Calculated properties

Crystal  Space group  System  Functional  Remark  Result  lab value
Ce₂PdIn₈ intermetallic  P4/mmm, tetragonal  -  PBEsol  -  a 4.653 Å; unit-cell edge length c 12.02 Å; crystallographic density D<sub>x</sub> 8.326 g/cm³; mean nearest-neighbor separation 3.021 Å; d<sub>min</sub>(Ce–first shell) 3.210 Å; longest center-to-vertex distance in the Ce coordination polyhedron 3.714 Å  a = 4.688, c = 12.203 Å (tetragonal Ho2CoGa8 type, single crystal, single-crystal X-ray diffraction)
tetragonal Ga<sub>3</sub>ZnNi<sub>4</sub>La<sub>2</sub>  P-4m2, no. 115  -  LDA  -  DOS near E<sub>F</sub> (about ±0.2 eV) 0.777 states/eV per atom  -
cubic Cu<sub>3</sub>V<sub>4</sub>LuO<sub>12</sub>  Im-3, no. 204  -  r2SCAN  -  ΔH<sub>f</sub> -2.26 eV/atom  -
La2Ni3MnGe4  P-4m2  -  LDA  -  DOS near E<sub>F</sub> (about ±0.2 eV) 0.623 states/eV per atom; highest spin magnetic moment among all atomic sites 2.796 μB  -
rhombohedral tricalcium dibismuthide  R-3c, no. 167  with the lattice vectors of Sr<sub>3</sub>Bi<sub>2</sub>  HSE06  -  theoretical minimum direct energy gap 0.879 eV  -
hexagonal Fe<sub>6</sub>TiGe<sub>4</sub>Si<sub>2</sub>  P6/mmm, no. 191  -  HSE06  -  magnetic moment per atom 0.02 μB/atom  -
tetragonal RuMnCaSi<sub>2</sub>  I-4m2, no. 119  magnetic configuration: parallel  HSE06  -  magnetic moment per atom 0.59 μB/atom  -
tetragonal Ga<sub>3</sub>AgFe<sub>2</sub>  P4/mmm, no. 123  treated as non-magnetic  LDA  doubtful: it includes the strain energy of another functional's geometry  energy difference E − E(FM start) 2.42 meV per Fe atom  -
monoclinic W<sub>6</sub>Mo<sub>2</sub>Nb<sub>2</sub>Ta  Cm, no. 8  under biaxial strain of -2% in the (100) plane  HSE06  -  theoretical bandgap energy 0.00 eV  -
hexagonal MnTiAs  P-62m, no. 189  ++− spin pattern  r2SCAN  -  DOS near E<sub>F</sub> (about ±0.2 eV) 0.571 states/eV per atom; spin polarization near the Fermi level -2.96 %; highest spin magnetic moment among all atomic sites 3.146 μB  -
orthorhombic Freon 13  Cmc2<sub>1</sub>, no. 36  -  LDA  -  atomic volume 13.7 Å³ per atom  -
orthorhombic Bi<sub>2</sub>ZnSrBa  Cmc2<sub>1</sub>, no. 36  -  r2SCAN  -  atomic volume 35.8 Å³ per atom  -